First-principles data

| formula | space group | experiment | method | remark | result |
|---|---|---|---|---|---|
| tetragonal Cu₂HfO₄ | I4₁/a | - | r2SCAN | - | density 8.72 g/cm^3; decomposition energy ΔEd (compound minus competing phases) 42 meV per atom; atomisation energy per atom 5.66 eV per atom |
| orthorhombic RbLu₂F₇ | Cmmm | - | r2SCAN | - | magnetization M 0.00 μ_B/atom |
| Cs4CuO3 | Cmcm | - | r2SCAN | the magnetic order is undecided | maximum atomic magnetic moment μ_max 0.44 Bohr magnetons; saturation magnetisation μ_0M_s 0.03 T; magnitude of the spin polarization at the Fermi level 32 %; E(lowest non-FM order) − E(FM) 0.0 meV per magnetic atom |
| Pd3Cu | Fm-3m | - | PBE | - | density 10.80 g/cm^3; atomisation energy per atom 3.66 eV per atom; electronic DOS g(EF) 1.44 per eV per atom |
| monoclinic Sr₄Lu₆O₁₃ | C2/m | - | r2SCANh | - | theoretical band-gap energy 4.46 eV |
| monoclinic Ba₂NdRuO₆ | C2/m | - | r2SCAN | - | volume per atom 15.4 Å³/atom |
| rhombohedral ZrNbIr₂Sn₂ | R3m | - | r2SCAN | - | density 10.80 g/cm^3; decomposition energy ΔEd (compound minus competing phases) 15 meV per atom; atomisation energy per atom 6.21 eV per atom; electronic DOS g(EF) 1.11 per eV per atom |
| cubic Ho₄Ni₃Bi₄ | P4̄3m | - | PBE | - | volume per atom 24.3 Å³/atom |
| Ag2AuAsS4 | Pmn21 | - | r2SCAN+rVV10 | - | theoretical band-gap energy 0.91 eV |
| monoclinic Na₂OsSbO₆ | P2₁/c | - | r2SCAN | - | volume per atom 11.1 Å³/atom |
| Hf2SbAs | P-4m2 | - | r2SCAN | - | formation enthalpy -0.18 eV per atom |
| antiperovskite Lu₃InN | Pm3̄m | - | r2SCAN | - | bulk modulus K 104 GPa |
| DyRh3PdPb | R3m | - | r2SCAN | - | formation enthalpy -0.46 eV per atom |
| Pb2O(SeO4) | C2/m | - | r2SCAN+rVV10 | - | formation enthalpy -1.16 eV per atom |
| rhombohedral Na₄CdP₂ | R3̄m | - | r2SCAN | - | magnetization M 0.00 μ_B/atom |
| LaCrMoO6 | C2/m | - | r2SCAN+U | - | volume per atom 12.8 Å³/atom |
| orthorhombic CoTeO₄ | Pnc2 | - | r2SCAN+U+rVV10 | - | density 6.31 g/cm^3; decomposition energy ΔEd (compound minus competing phases) 28 meV per atom |
| GdCo5 | P6/mmm | saturation magnetisation = 0.363 T (CaCu5 type) | PBE | - | maximum atomic magnetic moment μ_max 7.12 Bohr magnetons; saturation magnetisation μ_0M_s 0.01 T; magnitude of the spin polarization at the Fermi level 79 %; E(lowest non-FM order) − E(FM) -32 meV per magnetic atom |
| tetragonal CsAlF₄ (cesium tetrafluoroaluminate) | P4/mmm | - | r2SCAN0 | - | magnetization M 0.00 μ_B/atom |
| VTe2 | C2/m | volume = 24.47 Å³/atom (diffraction) | r2SCAN | - | volume per atom 27.7 Å³/atom |
| triclinic NaYF₄ (sodium yttrium fluoride) | P1 | NaYF4 (β, fluorite structure, Fm-3m): density = 3.87 g/cm³ (298 K) | PBE | - | density 4.14 g/cm^3; decomposition energy ΔEd (compound minus competing phases) 4 meV per atom; atomisation energy per atom 5.33 eV per atom |
| tetragonal KCu₃O₄ | P4/mmm | - | HSE06 | - | volume per atom 15.1 Å³/atom |
| cubic Zr₂Ir₆B | Fm3̄m | - | PBE | - | magnetization M 0.00 μ_B/atom |
| CrB-type calcium monosilicide | - | volume = 24.22 Å³/atom (diffraction) | r2SCAN | - | volume per atom 23.7 Å³/atom |